Calculated properties

KAsO2 (space group Pbcm) / r²SCAN / calculated density: 3.37 g/cm^3 / energy above the lowest-energy combination of other phases: -50 meV/atom / cohesive energy per atom: 4.02 eV per atom
Ca2LuNbO6 (space group R3) / r2SCANh / formation energy from the elements: -3.40 eV per atom
Al2V2O10B3 (space group P321) / GGA-PBE / formation energy from the elements: -2.46 eV per atom
Ba2(SeO3)(SeO4) (space group P21/c) / r2SCANh / formation energy from the elements: -1.95 eV per atom
TlBr (space group F-43m) / r2SCAN+rVV10 / V/N: 49.6 A^3/atom; vs measured: TlBr (Pm-3m): volume 31.52 Å³/atom (diffraction)
Tl2Mn(H2P2O7)2·2H2O (space group P-1) / r2SCAN+U / V/N: 12.3 A^3/atom
β-V2N (space group P-31m) / GGA-PBE / V/N: 10.5 A^3/atom
full-Heusler AuBa2Sb / r2SCAN+rVV10 / m_h* along the heaviest direction: 0.28 m0 / hole DOS mass: 1.58 m0 / separation ΔE between the top valence band and the next lower band at the hole band edge: 0.81 eV / smallest energy separation to the next band among states near the valence band maximum: 0.71 eV
HgCu2Cl4 (space group I-42m) / r2SCAN+rVV10 / formation energy from the elements: -0.67 eV per atom
ReLaBa2O6 (space group I4/m) / HSE / net magnetization: 0.00 μB/atom
cubic CuFe2O4 (space group Fd-3m) / r2SCAN+rVV10 (remark: the magnetic order is undecided) / highest magnetic moment on any atom: 3.82 Bohr magnetons / spontaneous magnetization: 0.16 T / magnitude of the spin polarisation P at the Fermi energy: 80 % / energy advantage of parallel spin alignment over the best alternative arrangement: -32 meV per magnetic atom; vs measured: saturation magnetisation 0.17 T (spinel, 293 K)
Ru2SmSi2 (space group I4/mmm) / r²SCAN (remark: 4f moments left out) / net magnetization: 0.00 μB/atom
CuRuMgSc (space group F-43m) / r²SCAN / calculated density: 6.18 g/cm^3 / energy above the lowest-energy combination of other phases: 103 meV/atom / cohesive energy per atom: 4.21 eV per atom / DOS at the Fermi level: 0.25 per eV per atom
Bi3Na5O10 (space group C2/m) / r²SCAN / V/N: 14.4 A^3/atom
TiCrBe4 (space group P-3m1) / r²SCAN / calculated band-gap energy: 0.00 eV
BeK4Sb2 (space group R-3m) / r2SCAN+rVV10 / calculated density: 2.44 g/cm^3 / energy above the lowest-energy combination of other phases: 0 meV/atom / cohesive energy per atom: 2.36 eV per atom
HgCaO2 (space group R-3m) / DD-r2SCANH with spin-orbit coupling / calculated band-gap energy: 4.77 eV
VFeNiO5 (space group C2/c) / r²SCAN / avg. altermagnetic splitting ΔE_avg: 0.064 eV / max. AM spin splitting: 0.33 eV
Lu2CuS2O14Te2 (space group P-1) / r²SCAN / calculated density: 5.38 g/cm^3 / energy above the lowest-energy combination of other phases: -7 meV/atom / cohesive energy per atom: 4.95 eV per atom
KLiSO4 (space group P31c) / HSE / calculated direct band gap: 7.27 eV
Li5NBr2 (space group Immm) / r²SCAN / net magnetization: 0.00 μB/atom
Mo2FeCs6O10 (space group P-1) / r2SCAN+U / calculated direct band gap: 1.94 eV
Fe3CrB2 (space group Fmm2) / GGA-PBEsol / V/N: 8.6 A^3/atom
ordered Cd0.5Zn0.5Te (space group Pna2_1) / r²SCAN / V/N: 31.8 A^3/atom